InPb(11-20) surface (R-3m), 3.5 Å film; PBE; near-Fermi-level density of states (DOS, window half-width ≈ 0.2 eV) 0.684 states/eV per atom
Ni3Sn (P63/mmc); RPBE (remark: doubtful); near-Fermi-level density of states (DOS, window half-width ≈ 0.2 eV) 0.572 states/eV per atom
HfTiSi<sub>4</sub>(110) surface (F222), 8.5 Å film; PBE; near-Fermi-level density of states (DOS, window half-width ≈ 0.2 eV) 0.594 states/eV per atom
Nb<sub>2</sub>Se<sub>3</sub> (P2<sub>1</sub>/m); PBE; near-Fermi-level density of states (DOS, window half-width ≈ 0.2 eV) 0.493 states/eV per atom
TaNbN<sub>2</sub>(100) surface (Imm2), 4.4 Å film; LDA; near-Fermi-level density of states (DOS, window half-width ≈ 0.2 eV) 0.816 states/eV per atom
tetragonal moly disilicide; LDA; near-Fermi-level density of states (DOS, window half-width ≈ 0.2 eV) 0.088 states/eV per atom
ReRu(11-20) surface (R-3m), 5.4 Å film; PBEsol; near-Fermi-level density of states (DOS, window half-width ≈ 0.2 eV) 0.860 states/eV per atom
TiSnS3Se (Pm), sheet, 1 layer; LDA; near-Fermi-level density of states (DOS, window half-width ≈ 0.2 eV) 0.199 states/eV per atom
TiVO<sub>4</sub> (Cmmm); LDA; near-Fermi-level density of states (DOS, window half-width ≈ 0.2 eV) 0.512 states/eV per atom; electron spin polarization in an energy window around E<sub>F</sub> 89.11 %; largest on-site spin moment 0.891 μ_B
WMo<sub>5</sub>(100) surface (C2/m), 15.4 Å film; PBEsol; near-Fermi-level density of states (DOS, window half-width ≈ 0.2 eV) 0.662 states/eV per atom
S phase (MgCuAl<sub>2</sub>), (010) surface plane, 4.6 Å film; PBE+D4 (remark: doubtful); near-Fermi-level density of states (DOS, window half-width ≈ 0.2 eV) 0.459 states/eV per atom
vanadium(IV) oxide, (100) surface slab, about 11 Å thick; LDA; near-Fermi-level density of states (DOS, window half-width ≈ 0.2 eV) 0.520 states/eV per atom; electron spin polarization in an energy window around E<sub>F</sub> 63.59 %; largest on-site spin moment 1.321 μ_B
FeB-type TiSi (Pnma), (100) surface, 12.9 Å film; optB86b-vdW; near-Fermi-level density of states (DOS, window half-width ≈ 0.2 eV) 0.544 states/eV per atom
fct iron platinum; PBEsol; near-Fermi-level density of states (DOS, window half-width ≈ 0.2 eV) 0.642 states/eV per atom; Fermi velocity averaged over the Fermi surface 5.172 10⁵ m/s; electron spin polarization in an energy window around E<sub>F</sub> -35.56 %; largest on-site spin moment 2.841 μ_B; vs lab value: ordered moment 2.8 μB (for Fe, by neutron diffraction, on a bulk sample)
hcp elemental ruthenium(10-10) surface, 11.7 Å film; LDA (VWN); near-Fermi-level density of states (DOS, window half-width ≈ 0.2 eV) 1.140 states/eV per atom
Ge (Ia-3); BLYP; near-Fermi-level density of states (DOS, window half-width ≈ 0.2 eV) 0.189 states/eV per atom
HfZr<sub>2</sub>N<sub>3</sub>(10-10) surface (P-3m1), 5.6 Å film; PBEsol; near-Fermi-level density of states (DOS, window half-width ≈ 0.2 eV) 0.495 states/eV per atom
TiMo(010) surface (Cmmm), 9.2 Å film; PBEsol; near-Fermi-level density of states (DOS, window half-width ≈ 0.2 eV) 1.116 states/eV per atom
1T-titanium(IV) telluride (P-3m1), two-dimensional crystal, 2 layers; LDA; near-Fermi-level density of states (DOS, window half-width ≈ 0.2 eV) 0.464 states/eV per atom
TiNbO<sub>4</sub>, (010) surface slab, about 10 Å thick ({110} on the underlying tetragonal axes); PW91; near-Fermi-level density of states (DOS, window half-width ≈ 0.2 eV) 0.557 states/eV per atom
W<sub>2</sub>Mo(001) surface (Fmmm), 6.7 Å film; PBEsol; near-Fermi-level density of states (DOS, window half-width ≈ 0.2 eV) 0.914 states/eV per atom
h-TiAl<sub>2</sub>(010) surface, 18.1 Å film; PBEsol; near-Fermi-level density of states (DOS, window half-width ≈ 0.2 eV) 0.461 states/eV per atom
ZrTiSi<sub>2</sub>(010) surface (Pmc2<sub>1</sub>), 15.5 Å film; PBE; near-Fermi-level density of states (DOS, window half-width ≈ 0.2 eV) 0.637 states/eV per atom
hafnium(IV) telluride (P-3m1), two-dimensional crystal, 2 layers; PBE+D3(BJ); near-Fermi-level density of states (DOS, window half-width ≈ 0.2 eV) 0.272 states/eV per atom
MnFeNi (I4mm); r²SCAN+rVV10; near-Fermi-level density of states (DOS, window half-width ≈ 0.2 eV) 0.735 states/eV per atom; Fermi velocity averaged over the Fermi surface 3.455 10⁵ m/s; electron spin polarization in an energy window around E<sub>F</sub> -20.74 %; largest on-site spin moment 3.102 μ_B
Co (Fm-3m); WC; near-Fermi-level density of states (DOS, window half-width ≈ 0.2 eV) 1.186 states/eV per atom; Fermi velocity averaged over the Fermi surface 3.686 10⁵ m/s; electron spin polarization in an energy window around E<sub>F</sub> -73.29 %; largest on-site spin moment 1.677 μ_B; vs lab value: Co (cubic close-packed (fcc), nanocrystalline, Fm-3m): ordered moment 1.8 μB (film, 21.6 nm, for Co, 300 K, SQUID magnetometry)
AuGa, (001) surface slab, about 13 Å thick; PW91; near-Fermi-level density of states (DOS, window half-width ≈ 0.2 eV) 0.334 states/eV per atom
CoPd(10-10) surface (P-3m1), 6.8 Å film; vdW-DF2; near-Fermi-level density of states (DOS, window half-width ≈ 0.2 eV) 1.042 states/eV per atom; electron spin polarization in an energy window around E<sub>F</sub> -69.54 %; largest on-site spin moment 1.915 μ_B
PdAu, (110) surface slab, about 10 Å thick ({100} on the underlying cubic axes), with Cu for the outermost Au; PBE; near-Fermi-level density of states (DOS, window half-width ≈ 0.2 eV) 0.794 states/eV per atom
NbZrN<sub>2</sub> (P-6m2); PBE; near-Fermi-level density of states (DOS, window half-width ≈ 0.2 eV) 0.378 states/eV per atom; Fermi velocity averaged over the Fermi surface 4.324 10⁵ m/s
Mo2N (R-3m), (10-11) surface, 7.3 Å film; PBE; near-Fermi-level density of states (DOS, window half-width ≈ 0.2 eV) 0.633 states/eV per atom
Fe<sub>2</sub>Co<sub>3</sub>Al (P4/mmm); PBE; near-Fermi-level density of states (DOS, window half-width ≈ 0.2 eV) 0.455 states/eV per atom; G<sub>VRH</sub> 97.50 GPa; VRH Young's modulus 247.8 GPa; elastic modulus C<sub>11</sub> 260.1 GPa; elastic modulus C<sub>12</sub> 139.9 GPa; elastic modulus C<sub>13</sub> 138.2 GPa